{"formula": "Rb2Zn5As4", "sg": "Cmcm", "xc": "r²SCAN+rVV10", "elongation of the equilibrium shape": 1.03, "flatness of the equilibrium shape": 1.11, "mean surface energy of the equilibrium shape [J/m²]": 0.59, "formation energy of a 5 nm particle [eV per atom]": -0.340, "sphericity of the equilibrium shape": 0.95}
{"formula": "trigonal V6C5", "xc": "r2SCAN", "net magnetic moment [μB/atom]": 0.00}
{"formula": "La2CCl(0001) surface", "sg": "R-3m", "xc": "r2SCAN", "surface energy [J/m2]": 0.57}
{"formula": "Ag2HgGeTe2S2", "sg": "C2", "xc": "r²SCAN+rVV10", "density [g/cm³]": 6.34, "energy above competing phases [meV/atom]": 47, "cohesive energy [eV/atom]": 2.96}
{"formula": "AgVI3", "sg": "R-3", "xc": "r²SCAN+U+rVV10", "remark": "the magnetic order is undecided", "net magnetic moment [μB/atom]": 0.60}
{"formula": "InGeTe3", "sg": "R-3", "xc": "r2SCAN", "net magnetic moment [μB/atom]": 0.00}
{"formula": "HoRhSn", "sg": "P-62m", "xc": "r2SCAN", "bulk modulus [GPa]": 119}
{"formula": "La2WO4(TeO3)2", "sg": "C2/c", "xc": "r²SCAN+rVV10", "net magnetic moment [μB/atom]": 0.00}
{"formula": "AcGaO3", "sg": "Pm-3m", "xc": "HSE06", "calculated least direct gap [eV]": 5.15}
{"formula": "olivine-type CaCoGeO4", "xc": "r²SCAN+U", "calculated least direct gap [eV]": 2.97}
{"formula": "BaGaN(210) surface", "sg": "P4/nmm", "xc": "r2SCAN", "remark": "perhaps lowered by a distortion", "surface energy [J/m2]": 0.46}
{"formula": "AgSi23O48", "sg": "P1", "xc": "r2SCAN", "volume [Å³/atom]": 12.8}
{"formula": "YNi4Zn8(100) surface", "sg": "I4/mmm", "case": "slab: large", "xc": "RPBE", "adsorption energy of H by RPBE [eV]": -0.27, "adsorption energy of S by RPBE [eV]": -2.26, "adsorption energy of H less that of S by RPBE [eV]": 1.99}
{"formula": "TiMo4", "sg": "I4/m", "xc": "r2SCAN", "volume [Å³/atom]": 15.6}
{"formula": "SrMn4O8(010) surface", "sg": "P2_1/c", "case": "on: cation", "xc": "r2SCAN", "adsorption energy of H2O on a metal or metalloid ion [eV]": -1.04, "adsorption energy of NH3 on a metal or metalloid ion [eV]": -0.82, "adsorption energy of H2O on a metal or metalloid ion less that of NH3 [eV]": -0.22}
{"formula": "Ag8Hg16In7TcSe32", "sg": "P1", "xc": "r²SCAN+rVV10", "remark": "the magnetic order is undecided", "net magnetic moment [μB/atom]": 0.00}
{"formula": "Nb2Zn17", "sg": "R-3m", "xc": "r2SCAN", "volume [Å³/atom]": 14.3}
{"formula": "Sb10Se3", "sg": "R-3m", "xc": "r²SCAN+D4", "volume [Å³/atom]": 29.6}
{"formula": "ordered Ga1.5Al0.5O3", "sg": "R-3", "xc": "DD-RSH-CAM with spin-orbit coupling", "calculated band gap [eV]": 6.81, "experiment": "Ga1.5Al0.5O3 (alloy, monoclinic beta, C2/m): band gap 5.15 eV (film, XPS energy loss onset)"}
{"formula": "La3Cu3Bi4", "sg": "I-43d", "case": "interstitial Ga", "xc": "r²SCAN+rVV10, against HSE06's band edges", "defect's deepest level, from the nearer band edge [eV]": 0.24}
{"formula": "Cu3VTe3Se", "sg": "R3m", "case": "neutral Cu vacancy", "xc": "r²SCAN with the RPA's correction", "energy of a vacancy of Cu with the RPA's correction [eV]": 1.06}
{"formula": "NaNbN2", "sg": "R-3m", "xc": "r2SCAN", "density [g/cm³]": 5.02, "energy above competing phases [meV/atom]": 12, "cohesive energy [eV/atom]": 5.26}
{"formula": "Y3Cu3Sb4", "sg": "I-43d", "xc": "r²SCAN+rVV10", "shear modulus [GPa]": 58, "Young's modulus [GPa]": 141}
{"formula": "Li24CoNb7O32", "sg": "Cm", "xc": "r2SCAN", "bulk modulus [GPa]": 101}